{"compound": "trigonal C₅Si₇", "space_group": "No. 156", "system": "3 GPa", "method": "r²SCAN+D3(BJ)", "computed E_g [eV]": 0.00}
{"compound": "rhombohedral Co₃NiAl₄", "space_group": "No. 146", "method": "PET-OMat-S (machine-learned potential)", "remark": "without LO-TO splitting", "maximum zone-center phonon frequency (no LO-TO splitting) [cm⁻¹]": 396}
{"compound": "WMoO6", "space_group": "Imma", "method": "PET-MAD-S 1.6 (machine-learned potential)", "remark": "without LO-TO splitting", "maximum zone-center phonon frequency (no LO-TO splitting) [cm⁻¹]": 1006}
{"compound": "tetragonal AgAlHf₂O₆", "space_group": "No. 123", "method": "PBE+U", "remark": "doubtful", "density of states within about 0.2 eV of the Fermi energy [states/eV per atom]": 0.168}
{"compound": "cubic CsRbAgAsCl₆", "space_group": "No. 216", "system": "at the lattice parameters of CsRbAgSbCl₆", "method": "HSE06 hybrid DFT", "computed E_g [eV]": 2.29}
{"compound": "molybdenum diselenide", "system": "two-dimensional (2D) nanosheet, -3% equibiaxial in-plane strain", "method": "GFN1-xTB (tight binding)", "remark": "without LO-TO splitting", "maximum zone-center phonon frequency (no LO-TO splitting) [cm⁻¹]": 312}
{"compound": "alpha-strontium disilicide", "method": "DFT (PBEsol)", "cell volume per atom [Å³ per atom]": 22.9, "experimental value": "volume 23.26 Å³/atom (diffraction)"}
{"compound": "VN", "space_group": "P63/mmc", "method": "r2SCAN meta-GGA", "lowest optical phonon frequency at Γ (imaginary shown as negative) [cm⁻¹]": 281.3}
{"compound": "rutile cobalt(II) fluoride", "method": "r2SCAN meta-GGA", "remark": "not the ground state; doubtful", "hole eff. mass (directional harmonic avg.) [m_0]": 7.255}
{"compound": "trigonal Hf₃Nb₃Al₂C₄", "space_group": "No. 164", "system": "ε_[0001] = +1.5%, uniaxial", "method": "PET-MAD-S 1.6 (machine-learned potential)", "cell volume per atom [Å³ per atom]": 14.4}
{"compound": "tetragonal germanium dioxide", "space_group": "No. 141", "method": "DFT (PBEsol)", "cell volume per atom [Å³ per atom]": 10.5, "experimental value": "GeO2 (P42/mnm): volume 9.26 Å³/atom (diffraction)"}
{"compound": "cubic LiIn", "space_group": "No. 227", "method": "DFT-LDA", "density of states within about 0.2 eV of the Fermi energy [states/eV per atom]": 0.175, "avg. Fermi velocity v_F [10⁵ m/s]": 6.150}
{"compound": "orthorhombic Fe₃NiB₄", "space_group": "No. 44", "system": "+1.2% equibiaxial strain in (010)", "method": "SevenNet-l3i5 (machine-learned potential)", "strain-induced change in total energy [meV per atom]": 1.762, "mean in-plane stress σ_∥ (positive = tensile) [GPa]": 2.805}
{"compound": "Pb2NbTiO6", "space_group": "P4mm", "method": "MACE-MPA-0 (machine-learned potential)", "cell volume per atom [Å³ per atom]": 13.8}
{"compound": "orthorhombic Ba₂LaTaO₆", "space_group": "No. 25", "method": "MACE-MPA-0 (machine-learned potential)", "cell volume per atom [Å³ per atom]": 18.9}
{"compound": "rhombohedral Y₃Sc₄N₇", "space_group": "No. 166", "system": "R3̄m-ordered, unlike-pair fraction 43%", "method": "SCAN", "computed E_g [eV]": 0.38}
{"compound": "tetragonal Pb₃ZrNb₂O₉", "space_group": "No. 123", "system": "-2% equibiaxial strain in (001)", "method": "r2SCAN meta-GGA", "strain along the (001) plane normal [%]": 1.368}
{"compound": "2H-ScCuO2", "space_group": "P63/mmc", "system": "-2.4% biaxial strain in the (10-10) plane", "method": "rigid-ion Morse (force field)", "remark": "without LO-TO splitting", "maximum zone-center phonon frequency (no LO-TO splitting) [cm⁻¹]": 826}
{"compound": "Al2Se2Te", "space_group": "R-3m", "method": "PBE+D3", "density of states within about 0.2 eV of the Fermi energy [states/eV per atom]": 0.185, "G_VRH [GPa]": 22.42, "Hill Young's modulus E_H [GPa]": 56.30, "elastic stiffness constant C11 [GPa]": 116.1, "elastic stiffness constant C12 [GPa]": 35.76, "elastic stiffness constant C13 [GPa]": 13.87}
{"compound": "Sn5CdO6", "space_group": "Pmm2", "system": "+1% biaxial strain in the (001) plane", "method": "PBE+D3(BJ)", "strain-induced change in total energy [meV per atom]": 1.161, "mean in-plane stress σ_∥ (positive = tensile) [GPa]": 1.253}
{"compound": "molybdenum disulfide", "system": "two-dimensional (2D) nanosheet, +2% equibiaxial in-plane strain", "method": "DFT (PBEsol)", "average nearest-neighbor distance [angstrom]": 2.405, "height difference Δz between the highest and lowest atoms [angstrom]": 3.077, "minimum first-shell distance around Mo [angstrom]": 2.405, "longest Mo bond length in the first coordination shell [angstrom]": 2.405}
{"compound": "cubic ordered Sc₀.₂₅Al₀.₇₅N", "space_group": "No. 221", "system": "ε_[110] = +3%, uniaxial", "method": "DFT (PBEsol)", "static k value": 43.3, "experimental value": "Sc0.25Al0.75N (wurtzite, P63mc): static permittivity 12.5 (film, along c, impedance spectroscopy)"}
{"compound": "trigonal molybdenum sulfide selenide", "space_group": "No. 164", "system": "-0.8% equibiaxial strain in (0001)", "method": "r²SCAN+D3(BJ)", "cell volume per atom [Å³ per atom]": 18.9}
{"compound": "trigonal TiMoN₂", "space_group": "No. 156", "method": "SevenNet-l3i5 (machine-learned potential)", "G_VRH [GPa]": 111.2, "Hill Young's modulus E_H [GPa]": 291.9, "elastic stiffness constant C11 [GPa]": 436.7, "elastic stiffness constant C12 [GPa]": 195.0, "elastic stiffness constant C13 [GPa]": 128.6, "elastic stiffness constant C33 [GPa]": 564.1}